Computed values

Sb$_2$Se$_2$Te (R-3m) was studied in r2SCAN+D3(BJ), where its lattice parameter a equals 4.112 Å, its unit-cell parameter c equals 29.49 Å, its theoretical density equals 6.104 g/cm3, its average nearest-neighbor distance equals 2.874 Å, its shortest center-to-vertex distance in the Sb coordination polyhedron equals 2.807 Å and its longest Sb bond length in the first coordination shell equals 3.141 Å. Experimentally, it has a = 4.105 Å (tetradymite type). ZnAg$_2$SiS$_2$Se$_2$ (Fmm2) was studied in r2SCAN meta-GGA, where its lattice parameter a equals 7.536 Å, its b equals 7.776 Å, its unit-cell parameter c equals 12.24 Å, its theoretical density equals 4.921 g/cm3, its average nearest-neighbor distance equals 2.311 Å and its average distance between Se and its 4 nearest neighbours equals 2.516 Å. Within r2SCAN meta-GGA, Ac$_2$Cs$_2$SeS$_3$ (Pm) (-0.8% [100] uniaxial strain) is found to have a lattice parameter a of 7.759 Å, a b of 4.526 Å, a unit-cell parameter c of 8.626 Å, a theoretical density of 5.149 g/cm3, an average nearest-neighbor distance of 3.171 Å and a shortest center-to-vertex distance in the Ac coordination polyhedron of 3.010 Å. Within r2SCAN+D3(BJ), 3R-NbSe$_2$ (R3m) is found to have a lattice parameter a of 3.458 Å, a unit-cell parameter c of 19.15 Å, a theoretical density of 6.301 g/cm3 and an average nearest-neighbor distance of 2.597 Å. Experimentally, it has a = 3.45, c = 18.88 Å (3R, phase reported at Nb excess x about 0.11). Experimentally, NbSe2 (P63/mmc) has a density of 6.3 g/cm³. Within r2SCAN meta-GGA, Ni$_2$Nb (Cmcm) ((001) in-plane biaxial strain of +0.8%) is found to have a lattice parameter a of 7.866 Å, a b of 4.527 Å, a unit-cell parameter c of 4.409 Å, a theoretical density of 8.897 g/cm3, an average nearest-neighbor distance of 2.537 Å and a shortest center-to-vertex distance in the Ni coordination polyhedron of 2.537 Å. Ge$_5$Sn$_3$C$_6$ (Cm) was studied in r2SCAN meta-GGA (remark: doubtful: two programs disagree under PBEsol), where its lattice parameter a equals 28.75 Å and its lattice parameter β (conventional cell) equals 95.44 degrees. M'-LuTaO4 (P2/c) was studied in r2SCAN meta-GGA, where its lattice parameter a equals 5.054 Å, its b equals 5.426 Å, its unit-cell parameter c equals 5.232 Å, its theoretical density equals 9.772 g/cm3, its average nearest-neighbor distance equals 1.965 Å and its lattice parameter β (conventional cell) equals 96.05 degrees. Experimentally, LuTaO4 (P2/c) has a = 5.237, b = 5.424, c = 5.058 Å (M'-type fergusonite, P2/a, ceramic, P2/a setting, powder XRD, on the paper's own axes). Experimentally, LuTaO4 (phase not stated) has a density of 9.75 g/cm³. Within r2SCAN meta-GGA, Hf$_2$CaSrN$_4$ (P4mm) ((001) in-plane biaxial strain of -0.8%) is found to have a lattice parameter a of 3.953 Å, a unit-cell parameter c of 8.214 Å, a theoretical density of 6.994 g/cm3, an average nearest-neighbor distance of 2.137 Å, a shortest center-to-vertex distance in the Hf coordination polyhedron of 1.996 Å and a longest Hf bond length in the first coordination shell of 2.136 Å.